First-principles data

crystal & symmetry & case & functional & atomic volume [Å3/atom] & expt. \\
\hline
ordered MgS$_{0.2}$Se$_{0.8}$ & Immm & at 8 GPa & PET-OMAD-S (machine-learned potential) & 18 & - \\
η-AuSn$_4$ & Ccce & +1.6% biaxial strain in the (001) plane & DFT-r2SCAN & 26 & unstrained AuSn4 (Aea2): volume 24.84 Å³/atom (diffraction) \\
Sn4CGe3 & Amm2 & - & PET-OMAD-S (machine-learned potential) & 25 & - \\
HfPbO4 & I41md & - & DFT-r2SCAN & 13 & - \\
Hf2NbV5S12 & P1 & +1.2% biaxial strain in the (001) plane & DFT-PBEsol & 19 & - \\
La2OsPd & Amm2 & - & DFT-HSE06 & 24 & - \\
SrPdO$_3$ & C2/m & -1% biaxial strain in the (010) plane & DFT-r2SCAN & 13 & - \\
Ga$_3$Al$_2$P$_2$Sb$_3$ & R3m & - & DFT-PBEsol & 25 & - \\
ordered Ge$_{0.25}$Si$_{0.75}$ & Pmmn & - & DFT-r2SCAN & 21 & - \\
Y$_2$ScAg$_3$O$_6$ & C2/m & - & DFT-r2SCAN & 16 & - \\
ZnSiN2 & R3m & at 6 GPa & PET-OMat-S (machine-learned potential) & 10 & - \\
AuAl & P-6m2 & - & EAM (force field) & 19 & - \\
NbCdI$_4$ & C2/m & - & BEEF-vdW & 38 & - \\
InGa$_2$P$_2$As & I-4m2 & +2.4% biaxial strain in the (001) plane & DFT-PBEsol & 23 & - \\
Rb$_2$CdZnSb$_2$ & P-6m2 & - & DFT-HSE06 & 36 & - \\
vacancy-ordered double perovskite PtCs$_2$Cl$_6$ & Fm$\bar{3}$m, #225 & pressure: 1 GPa & DFT-PBEsol & 27 & PtCs2Cl6 (Fm-3m) at ambient pressure: volume 29.35 Å³/atom (diffraction) \\
Mg$_3$HfTi$_2$N$_6$ & C2/m & - & DFT-PBEsol & 10 & - \\
Sn$_2$Ge$_3$SiN$_8$ & R3m & -1.5% uniaxial strain along [0001] & PET-OMat-S (machine-learned potential) & 11 & - \\
W$_2$IrRh & P4/mmm & - & PET-OMat-S (machine-learned potential) & 15 & - \\
BaSeO$_3$ & P2$_1$/m & - & PET-OMAD-S (machine-learned potential) & 17 & - \\
Cs3AuO & Pm-3m & - & DFT (LDA) & 35 & Cs3AuO (P63/mmc): volume 37.49 Å³/atom (diffraction) \\
RbC & P-62m & - & DFT (LDA) & 25 & - \\
KMgZnBO3Cl2 & R3 & - & DFT-r2SCAN & 21 & - \\
LiNbO$_2$ & P6$_3$/mmc & -3% uniaxial strain along [11-20] & MS0 & 9 & unstrained LiNbO2 (P63/mmc): volume 9.66 Å³/atom (diffraction) \\